DFT results

crystal	space group	case	measured	method	remark	result
threefold-coordinated oxygen vacancy adjacent to La in polar HfO2 at Δμ(O) = −3.8 eV	-	-	-	our DFT code (r2SCAN, Freysoldt)	Fermi level 2 eV below the conduction edge	formation energy 2.36 eV
hafnium thallium carbide (Hf2Tl3C)	No. 164	-	-	r2SCAN+rVV10	-	density ρ 12.99 g/cm3; atomization energy per atom 5.08 eV atom⁻¹; D(EF) 0.287 per eV per atom
H2N-Si-Si(O)-H dimer structure	-	-	-	Quantum ESPRESSO (PBE, equivalent core)	-	N 1s BE shift -0.11 eV; left-atom Si 2p core level shift 0.46 eV; 2p core-level shift (CLS) of the right-hand silicon atom 0.62 eV
I-copper tungsten sulfide	-	-	-	r2SCAN+rVV10	-	density ρ 4.96 g/cm3; E_compound − E_competing phases 39 meV per atom; atomization energy per atom 4.66 eV atom⁻¹
Ba-Bi compound Ba5Bi3	No. 193	(0001)-oriented surface	-	PBE	-	specific surface energy 0.38 J/m^2
sodium tantalum oxide (NaTaO2)	No. 194	-	-	r2SCAN+rVV10	-	formation energy per atom -2.51 eV atom⁻¹
SiO2: α-quartz with 1 Al, 1 N and 1 H added, and 2 O and 1 Si removed, in charge state +2, structure d4346d	-	-	-	r2SCAN	-	energy relative to the starting structure -0.67 eV
langbeinite sulfate of potash magnesia	-	-	-	DD-r2SCANH	-	minimum direct energy gap less the fundamental gap with the dielectric-dependent hybrid DD-r²SCANH 0.02 eV
sodium tetrafluoroberyllate (Na2BeF4)	No. 227	-	-	r2SCAN	-	computed direct gap Eg^dir 8.02 eV
Hg5Ga2Te8	P-4m2	-	-	PBE	-	formation energy per atom -0.17 eV atom⁻¹
calcium magnesium chloride (CaMgCl4)	No. 10	-	-	a hybrid's calculation of manganese's light (HSE06 ΔSCF on r2SCAN+U's structure, scaled to measurement)	-	Mn²⁺ emission energy 1.99 eV
scandium rhodium silicide (ScRhSi)	No. 62	(001)-oriented surface	-	r2SCAN	-	specific surface energy 2.00 J/m^2
lanthanum copper arsenide (La2Cu3As3)	No. 182	-	-	r2SCAN	-	bulk elastic modulus 75 GPa
Pt/Ir(111) at 250 °C and 10000 Pa	-	-	-	RPBE	counted from water less hydrogen	energy of oxygen in the adsorbed state 2.00 eV
+0.5%-strained Si with [B] = 1.5 × 10¹⁴ cm⁻³	-	-	-	effective-mass theory with HSE06 parameters and dopant level	the next with an even envelope	level spacing ΔE (ground to next level) 26.5 meV
InP with 1×10¹³ cm⁻³ Ge at +0.3% strain	-	-	-	VASP (r2SCAN)	the next with an even envelope	level spacing ΔE (ground to next level) 13.9 meV
scandium tantalum fluoride (ScTaF8)	No. 221	(210)-oriented surface	-	r2SCAN+rVV10	perhaps lowered by a distortion	specific surface energy 0.63 J/m^2
Heusler YPd2Pb	-	(110)-oriented surface	-	r2SCAN+rVV10	-	E_vac − EF 3.62 eV
Sn impurity in Al30Ga14In4N48 strained by −1%	-	-	-	VASP (PBEsol, Makov-Payne)	-	depth of the (+1/−1) charge-state transition level -0.290 eV; correlation energy (U) 0.661 eV
GaP on Si7Ge at +1% strain, anion first	-	-	-	PBEsol	-	magnitude of the barrier strain 1.49 %
zinc-doped InAs with a dopant concentration of 10^19.7 cm⁻³, annealed at 375 °C after growth at 800 °C, an anion share of 0.5 and a hydrogen partial pressure of 10^−2.5 bar	-	-	-	our DFT code (r2SCAN)	in holes, at the solubility limit	log10 of the maximum achievable doping in cm⁻³ 20.33
palladium phosphide (Pd6P)	No. 123	(100)-oriented surface	-	r2SCAN	-	specific surface energy 1.51 J/m^2
VO(AsO4)	P4/n	-	-	r2SCAN	-	computed direct gap Eg^dir 2.60 eV
Rb-Rh-Pt-Pb compound RbRhPtPb2	No. 119	-	-	PBE	-	formation energy per atom -0.15 eV atom⁻¹
B(C(F)(F)C(F)(F)F)FCl at 150 °C	-	-	-	B3LYP-D3(BJ) energies with OrbMol vibrations in transition-state theory	-	log10 of the oxide selectivity -3.12
Ni2ZrGa	P63/mmc	(0001) surface, no spin	-	r2SCAN	-	specific surface energy 2.01 J/m^2
La-Au compound LaAu	No. 62	(101)-oriented surface	-	PBE	-	E_vac − EF 2.43 eV
LuCuGa3	I4mm	-	-	r2SCAN	-	formation energy per atom -0.46 eV atom⁻¹
Pd-Bi compound PdBi2	No. 225	-	PdBi2 (I4/mmm): volume = 24.46 Å³/atom (diffraction)	r2SCAN+rVV10	-	cell volume per atom 25.9 Å³/atom
thallium chromium vanadium oxide (TlCrVO7)	No. 1	-	-	r2SCAN+U	-	density ρ 4.36 g/cm3; E_compound − E_competing phases 30 meV per atom
F–Si–Si–Br surface dimer under +1.5% strain	-	-	-	Quantum ESPRESSO (PBE, equivalent core)	-	2p core-level shift (CLS) of the right-hand silicon atom 0.51 eV
SnBO3	No. 148	-	-	r2SCAN	-	formation energy per atom -2.07 eV atom⁻¹